Simulation summary

1. Sc3VRu4 in P4/mmm: optB86b-vdW volume 15.4 Å³ per atom
2. VNiSi in P63/mmc: HSE06 volume 11.7 Å³ per atom
3. RuSi$_2$ in I4/mcm: LDA volume 13.7 Å³ per atom
4. MgOF in C2/m: r²SCAN volume 9.8 Å³ per atom
5. V$_6$Mo$_3$ZnSn$_2$ in Immm: PBEsol volume 14.7 Å³ per atom
6. Zn$_3$CdSn$_8$ in Pm$\bar{3}$m: HSE06 volume 26.1 Å³ per atom
7. Hf$_2$SnS$_4$Se$_2$ in Cm: rVV10 volume 24.5 Å³ per atom
8. RbAgC2 in P4/mmm: HSE06 volume 27.6 Å³ per atom
9. NaAlSiO$_4$ in I$\bar{4}$: SCAN+rVV10 volume 13.0 Å³ per atom; vs experiment: NaAlSiO4 (P32): volume = 13.44 Å³/atom (300 K, diffraction)
10. TiV$_5$C$_4$N$_2$ in C2: PBEsol (remark: doubtful: it relaxed to a cell whose proportions differ from the given one's by over 8%) volume 8.8 Å³ per atom
11. Ni$_4$Mg$_3$In$_5$ in P$\bar{4}$3m: PET-OMat-S (machine-learned potential) volume 19.6 Å³ per atom
12. B$_2$PAs in Pmc2$_1$, +1.2% (001) biaxial strain: PBEsol volume 12.8 Å³ per atom
13. CsLiTe in P-6m2: PBEsol volume 36.1 Å³ per atom
14. TlF in P4/nmm, at 0.5 gigapascals: vdW-DF3-opt2 volume 20.8 Å³ per atom; vs experiment: TlF (P4/nmm) at ambient pressure: volume = 21.91 Å³/atom (diffraction)
15. AuSnSb$_2$ in Cmmm, at 1 gigapascals: rev-vdW-DF2 volume 26.9 Å³ per atom
16. In$_2$Ga$_2$SSe$_3$ in R3m: rVV10 volume 27.2 Å³ per atom
17. SrIr$_3$B$_2$ in P6/mmm: LDA volume 13.3 Å³ per atom
18. Laves phase CsBi2 in Fd-3m: r²SCAN volume 39.1 Å³ per atom
19. HfSi4C3Ge2 in Cm: HSE12 volume 14.6 Å³ per atom
20. Pd$_7$Te in Fm$\bar{3}$m: PBEsol volume 15.3 Å³ per atom
21. MgSc$_2$Zn in Fm$\bar{3}$m: r²SCAN volume 20.5 Å³ per atom
22. V4Pd in Fmmm: PBEsol volume 13.3 Å³ per atom
23. NbW$_3$ in P4/mmm: TM volume 16.2 Å³ per atom
24. NbBSe in R$\bar{3}$m, +1.5% axial strain in the [1$\bar{1}$00] direction: r2SCAN+D3(BJ) volume 15.1 Å³ per atom
25. TaNbW8Mo2 in P-1: r²SCAN volume 16.1 Å³ per atom
26. GaAlPAs in R3m: LDA volume 21.1 Å³ per atom
27. HfSe$_2$ in P2$_1$/c: MS0 volume 23.3 Å³ per atom
28. Zr$_2$S$_2$SeTe in P3m1: BEEF-vdW volume 27.5 Å³ per atom
29. IrSi$_2$ in I4/mcm: OFR2 volume 14.3 Å³ per atom
30. InGa$_3$P$_4$ in P3m1, -3.6% (10$\bar{1}$0) biaxial strain: r2SCAN0 volume 20.3 Å³ per atom
31. BeMn$_3$S$_4$ in Cm: HSE06 volume 20.1 Å³ per atom
32. VMoN$_2$ in Amm2: r²SCAN volume 9.3 Å³ per atom